First-principles data

## orthorhombic NbVO5 (space group Ama2), biaxially strained by +3.6% in the (001) plane
DFT-r2SCAN results
calculated minimum direct band gap: 2.381 eV

## orthorhombic Y3GaSe2 (space group Immm), biaxially strained by -2% in the (001) plane
DFT-r2SCAN results
N(E) within ~0.2 eV of EF: 0.191 states/eV per atom
ΔE vs. the undeformed cell: 9.054 meV/atom
mean biaxial stress (tension positive): -3.032 GPa

## Rh4Co (space group I4/m)
DFT-r2SCAN results
remark: without LO-TO splitting
highest-frequency Γ mode without LO–TO splitting: 231 cm-1

## tetragonal Ag3Au2Zn (space group P4/mmm), in the Mg3Au2Zn lattice
LAK results
N(E) within ~0.2 eV of EF: 0.254 states/eV per atom

## orthorhombic ordered Ba0.5Ca0.5O2 (space group Cmmm)
AFQMC results
cohesive energy: 4.435 eV per atom

## rhombohedral GaAl6Sb7 (space group R3m)
DFT-PBEsol results
aggregate shear-wave velocity VS: 2.578 km/s
Debye temperature derived from elastic moduli: 277.6 K

## monoclinic CaIn4Sb2 (space group C2/m)
DFT-HSE06 results
volume per atom: 27.5 A^3/atom

## Ca6ZrSe8 (space group Fm-3m)
DFT (LDA) results
orientationally averaged effective hole mass (harmonic average): 0.457 mₑ

## Au2PtIn (space group I4/mmm)
DFT (LDA) results
volume per atom: 16.9 A^3/atom

## hexagonal Te2Se (space group P6_3mc), external pressure of 6 GPa
CHGNet 0.3.0+D3(BJ) (machine-learned potential) results
lowest zone-center optical phonon frequency (negative if imaginary): -39.39 cm-1

## orthorhombic ordered Cd0.5Zn0.5S0.25Te0.75 (space group Pmm2)
Stillinger-Weber (force field) results
lowest zone-center optical phonon frequency (negative if imaginary): 52.65 cm-1

## orthorhombic TiRh2 (space group Cmmm)
DFT-PBEsol results
lowest zone-center optical phonon frequency (negative if imaginary): 106.5 cm-1

## rhombohedral LaLuS2 (space group R-3m)
DFT-PBEsol results
volume per atom: 21.4 A^3/atom

## monoclinic GaAlS2Se (space group Cm), biaxially strained by +1% in the (100) plane
DFT-PBEsol results
calculated VBM–CBM gap: 1.75 eV

## Ni4N (space group Pm-3m), +1.2% biaxial strain in the (001) plane
SCAN results
remark: doubtful: the cells may be in different spin or electronic states, so their differences needn't come from the stated change
total magnetic moment per atom: 0.36 μB/atom

## trigonal CaSiSeO6 (space group P312), in the CaGeSeO6 lattice
evGW0@PBEsol results
calculated VBM–CBM gap: 5.43 eV

## orthorhombic PbGe3O8 (space group Cmmm)
MN12-SX results
calculated VBM–CBM gap: 2.08 eV

## Ta3TiV2N6 (space group P-6)
DFT-PBEsol results
elastic tensor component C33: 662.6 GPa
elastic tensor component C44: 173.4 GPa
Poisson's ratio from the Hill-averaged bulk and shear moduli: 0.247
longitudinal wave velocity of the polycrystalline aggregate: 7.144 km/s
aggregate shear-wave velocity VS: 4.139 km/s
Debye temperature derived from elastic moduli: 629.4 K

## tetragonal B4PAsSb2 (space group I-42m)
DFT-PBEsol results
remark: doubtful
mean high-frequency relative permittivity: 10.90
orientationally averaged refractive index in the long-wavelength limit: 3.302

## tetragonal LaCu2AsP (space group I4mm)
DFT-PBEsol results
intrinsic resistivity at 300 K: 28.0 μΩ·cm

## CdZn7S7Se (space group P3m1)
DFT-HSE06 results
calculated minimum direct band gap: 1.842 eV

## SrLaPSe (space group R3m)
DFT-PBEsol results
elastic tensor component C13: 39.02 GPa
elastic tensor component C33: 89.78 GPa
elastic tensor component C44: 43.55 GPa
Poisson's ratio from the Hill-averaged bulk and shear moduli: 0.244
longitudinal wave velocity of the polycrystalline aggregate: 4.628 km/s
aggregate shear-wave velocity VS: 2.693 km/s

## Pd3FeAg2 (space group P4/mmm)
WC results
calculated VBM–CBM gap: 0.00 eV

## 2H-ScCuO2 (space group P6_3/mmc), [0001]–[11-20] shear strain: +3.38%
sX-LDA results
calculated minimum direct band gap: 4.273 eV
experimental value: unstrained ScCuO2 (3-layer polytype, R-3m): optical gap = 3.88 eV (powder, UV-vis absorption spectra)

## tetragonal Mg2KGaS4 (space group I-42m)
DFT-HSE06 results
calculated minimum direct band gap: 3.837 eV

## monoclinic CaIn4BiSb (space group Cm)
vdW-DF3-opt2 results
N(E) within ~0.4 eV of EF: 0.504 states/eV per atom
alloy formation enthalpy from the C2/m parent compounds CaIn4Bi2 and CaIn4Sb2: 2.578 meV/atom

## monoclinic ordered In2S0.5Se0.5 (space group C2/m)
vdW-DF-cx results
volume per atom: 26.9 A^3/atom

## orthorhombic Zr6Cr3Ir2Pt (space group Cmmm)
r²SCAN+rVV10 results
total magnetic moment per atom: 0.25 μB/atom

## monoclinic CsRb2Ir3Se6 (space group Cm), in the CsRb2Ir3S6 lattice
DFT-PBEsol results
calculated VBM–CBM gap: 1.03 eV

## trigonal Ti2RuAl3 (space group P3m1)
vdW-DF-C09 results
formation enthalpy: -0.18 eV per atom

## tetragonal BeAgVO4 (space group I-4)
SevenNet-l3i5 (machine-learned potential) results
volume per atom: 13.5 A^3/atom

## orthorhombic silica (space group C222_1), +3% [001] uniaxial strain
BKS (force field) results
volume per atom: 15.4 A^3/atom
experimental value: unstrained SiO2 (C2221): volume = 15.08 Å³/atom (diffraction)